DFT (PBEsol) run on AlB₃P₂As₂ [P3m1], -2% biaxial strain in the (0001) plane finished: lowest optical-branch frequency at the BZ center (negative for an imaginary mode) = 56.08 cm^-1
r2SCAN meta-GGA run on cotunnite HfO₂ [Pnma], -3% uniaxial strain along [010] finished: atomic volume = 10 Å3/atom [observed: unstrained HfO2 (P21/c): volume 11.53 Å³/atom (diffraction)]
DFT (PBEsol) run on Mg₃La [Pm3̄m] finished: atomic volume = 27 Å3/atom [observed: Mg3La (Fm-3m): volume 26.16 Å³/atom (diffraction)]
r2SCAN+rVV10 run on Ge4S5Te3 [P3m1] finished: N(E) within ~0.4 eV of EF = 0.371 states/eV per atom
HSE06 hybrid DFT run on Hf₄CB₃ [Pm3̄m] finished: computed E_gap = 0.0 eV
rMS-RPBEl run on YAgSe₂ [P2/m] finished: formation energy = -1.2 eV per atom
r2SCAN meta-GGA run on anti-ThCr2Si2-type Gd₂BiO₂, +1% uniaxial strain along [001] finished: lowest optical-branch frequency at the BZ center (negative for an imaginary mode) = 53.25 cm^-1
MS0 run on RuRhP [F4̄3m] finished: N(E) within ~0.2 eV of EF = 0.906 states/eV per atom, mean magnitude of the group velocity on the Fermi surface = 4.974 10⁵ m/s
r2SCAN+rVV10 run on trigonal Se [P3₁21] finished: atomic volume = 27 Å3/atom [observed: volume 26.10 Å³/atom (diffraction)]
r2SCAN meta-GGA run on Si₇C [Amm2], +2.25% shear strain between [100] and [001] finished: lowest optical-branch frequency at the BZ center (negative for an imaginary mode) = 105.4 cm^-1
optB88-vdW run on MgCu₂SnTe₄ [I4̄2m] (remark: doubtful: it includes the strain energy of another functional's geometry) finished: formation energy = -0.3 eV per atom
MACE-MPA-0 (machine-learned potential) run on TaVN [P31m] finished: bulk modulus K = 250 GPa
r2SCAN meta-GGA run on Mg2ScZn [P4mm] (remark: doubtful) finished: mean magnitude of the group velocity on the Fermi surface = 4.201 10⁵ m/s
r2SCANh run on Mg₂CdZnSe₄ [P4̄m2], +2% biaxial strain in the (110) plane finished: computed E_gap = 2.6 eV
HSE06@PBE run on scheelite-type ZrGeO₄, at 5 GPa finished: computed E_gap = 6.1 eV
r2SCAN+D3(BJ) run on BaGa₄ [I4/mmm] finished: formation energy = -0.5 eV per atom
r2SCAN+SOC run on In₂NAs [Pmc2₁] finished: N(E) within ~0.2 eV of EF = 0.045 states/eV per atom
r2SCAN meta-GGA run on LiCu₃ [Pm3̄m], +3.6% shear strain between [110] and [001] finished: strain-induced change in total energy = 2.914 meV per atom, shearing stress (τ) = 2.398 GPa
HSE06 hybrid DFT run on Al₃N₂As [P3m1] (remark: without LO-TO splitting) finished: highest optical phonon frequency at Γ = 714 cm^-1
MACE-MPA-0 (machine-learned potential) run on YOF [P4/nmm] (remark: without LO-TO splitting) finished: highest optical phonon frequency at Γ = 544 cm^-1
DFT (PBEsol) run on CsRbLiSb [P2₁/m] (remark: doubtful) finished: static dielectric constant ε0 = 12
HSE06 hybrid DFT run on Mg₅O₂Te₃ [I4̄m2] finished: formation energy = -1.5 eV per atom
HSE06 hybrid DFT run on Hf₃CuZn₂ [P4/mmm] finished: computed E_gap = 0.0 eV
r2SCAN+D3(BJ)-ATM run on LiZnBO₃ [P1̄] finished: average electronic part of the relative permittivity = 2.924, mean long-wavelength refractive index = 1.710